Compound, Symmetry, Case, Functional, Remark, Result, measured
Hf2InC MAX phase, -, -, r²SCAN, -, "sound velocity, longitudinal 4.90 km/s; transverse sound velocity 2.98 km/s; ΘD 376 K", "Debye temperature 330 K (211 MAX phase, calorimetric)"
tetragonal Ba2TbNbO6, I4/m, -, LDA, -, average volume per atom 15 Å³ per atom, volume 15.19 Å³/atom (diffraction)
monoclinic GeP, C2/m, on the r2SCAN+rVV10 structure, PBE0, it relaxed far from the starting structure, calculated band gap 1.7 eV, band gap 0.9 eV
orthorhombic Ba2YInSe5, Cmc2_1, -, r2SCAN0, -, average volume per atom 30 Å³ per atom, "volume 29.37 Å³/atom (153 K, diffraction)"
L12 FeNi3, Pm-3m, -, PBE+D3, -, shear modulus of a randomly oriented polycrystal 107 GPa; effective isotropic Young modulus Y 274 GPa; effective isotropic Poisson ratio 0.286; stiffness matrix element C11 302 GPa; stiffness matrix element C12 169 GPa; stiffness matrix element C13 169 GPa, "C11 246 GPa (298 K), C12 148 GPa (298 K)"
witherite (BaCO3), Pnma, -, r2SCAN+D3, -, enthalpy of formation -2.5 eV per atom, "formation enthalpy -1216.3 kJ/mol, or -2.5212 eV/atom (witherite, 298 K)"
monoclinic LiBO2, P2_1/c, -, r2SCAN+D3, -, a 5.857 Å; unit-cell parameter b 4.345 Å; lattice parameter c 6.277 Å; β 116.68 deg, "a = 5.853, b = 4.346 Å (monoclinic, infinite BO2 chains, single crystal, P2_1/c setting, single-crystal XRD, on the paper's own axes)"
P2Se5, P21/c, -, OFR2, -, average volume per atom 26 Å³ per atom, "volume 26.97 Å³/atom (295 K, diffraction)"
Mn2Al3Si3O11(OH)3, P21/m, -, SCAN, -, a 8.625 Å; unit-cell parameter b 5.733 Å; lattice parameter c 9.657 Å; β 109.17 deg, -
green phase BaTm2CuO5, -, -, HSE06+D3, -, average volume per atom 13 Å³ per atom, volume 13.39 Å³/atom (diffraction)
orthorhombic Co2Si, -, -, r2SCANh, -, average volume per atom 11 Å³ per atom, volume 10.89 Å³/atom (diffraction)
hexagonal Nd3Ni13B2, P6/mmm, -, r²SCAN, -, a 4.995 Å; lattice parameter c 10.829 Å, a = 5.023 Å (298 K)
α-Ti2O3, -, -, r2SCANh, -, ΘD 688 K, "Debye temperature 674 K (calorimetric, specific heat)"
GdFeO3, Pnma, -, r2SCANh, -, spin contribution to the Gd magnetic moment 6.88 μ_B; spin contribution to the Fe magnetic moment 3.93 μ_B, -
CsCl-type CsAu, Pm-3m, -, PBEsol, -, average volume per atom 36 Å³ per atom, volume 38.71 Å³/atom (diffraction)
monoclinic K2Mo3O10, C2/c, -, PBE+D3, -, enthalpy of formation -2.1 eV per atom, -
cubic BSb, F-43m, -, r2SCANh, -, calculated minimum direct energy gap 3.47 eV, -
hexagonal Eu9MgB20O41S2, P6_3/m, -, RPBE, it relaxed far from the starting structure, enthalpy of formation -2.5 eV per atom, -
1T-ZrS2, -, r2SCAN+rVV10 optimized structure, "r2SCAN+rVV10 with independent particles and HSE06's gap, where absorption reaches 1 per μm", "by direct transitions alone, 0.83 eV above the indirect gap", calculated optical band gap energy 2.50 eV, "band gap 1.68 eV (C6, indirect)"
D022 VNi3, I4/mmm, -, r2SCAN+D4, -, enthalpy of formation -0.2 eV per atom, -
trigonal Cs3Sb2I9, P-3m1, -, PBE+D3, -, average volume per atom 45 Å³ per atom, volume 46.04 Å³/atom (diffraction)
monoclinic ZrCl4, P2/c, -, PBE, -, average volume per atom 36 Å³ per atom, volume 27.82 Å³/atom (diffraction)
Er-211 (BaEr2CuO5), -, -, r2SCANh, 4f levels left out, calculated band gap 3.0 eV, -
ilmenite MgTiO3, -, -, LDA, -, a 5.000 Å; lattice parameter c 13.686 Å, "a = 5.054, c = 13.898 Å (geikielite, ilmenite type, 299 K, X-ray diffraction)"